Calculated properties

Compound & Symmetry & Case & Method & Cell volume per atom [Å3/atom] & expt. \\
\hline
Ta2Nb2V2AsP5 & Cm & - & r²SCAN & 15.3 & - \\
orthorhombic RbNbS3 & Amm2 & - & PET-OMAD-S (machine-learned potential) & 23.5 & - \\
VCr2 & C2/m & - & r²SCAN+rVV10 & 11.8 & - \\
trigonal B3As2Sb & P3m1 & biaxial ε_∥ = -2.25%, (10-10) plane & PET-OMat-S (machine-learned potential) & 14.9 & - \\
hexagonal GdIr & P63/mmc & - & HISS & 22.9 & - \\
LaScSbTe & R3m & - & r²SCAN & 29.9 & - \\
Cs2InP & Amm2 & - & HSE & 42.4 & - \\
α-ThSi2-type LaSi2 & - & - & BEEF-vdW & 21.7 & - \\
Mg5Si & P-62m & - & PET-MAD-S 1.6 (machine-learned potential) & 20.6 & - \\
rhombohedral CaCu3 & R-3m & - & r²SCAN & 18.0 & - \\
LuSi & Cmcm & - & LDA & 18.8 & - \\
In2Ga2AsSbP2 & Pm & at 0.5 GPa & PET-OMAD-S (machine-learned potential) & 25.1 & - \\
hexagonal AuAg3 & P-6m2 & - & HSE & 17.7 & - \\
monoclinic CrAs2 & C2/m & - & rev-vdW-DF2 & 15.6 & - \\
MgGe2 & R-3m & - & r²SCAN & 20.7 & - \\
rhombohedral Ge3C & R-3m & - & GFN1-xTB (tight binding) & 18.6 & - \\
orthorhombic Sr2Bi2O7 & Imma & biaxial ε_∥ = +0.5%, (010) plane & GGA-PBEsol & 15.2 & - \\
BaBiSbO6 & P312 & - & r²SCAN & 16.7 & - \\
Be3Cd2Zn2Se7 & R3m & - & PET-OMAD-S (machine-learned potential) & 21.5 & - \\
tetragonal LaNiGe2Si & I4mm & - & r²SCAN & 18.1 & - \\
cubic PtIrSi & F-43m & - & LAK & 15.3 & - \\
trigonal Be4Zn4S7Se & P3m1 & - & r²SCAN+SOC & 17.3 & - \\
rhombohedral Mg2STe & R3m & - & HSE & 27.8 & - \\
half-Heusler ZrPdSn & - & - & LDA & 20.3 & volume = 21.05 Å³/atom (diffraction) \\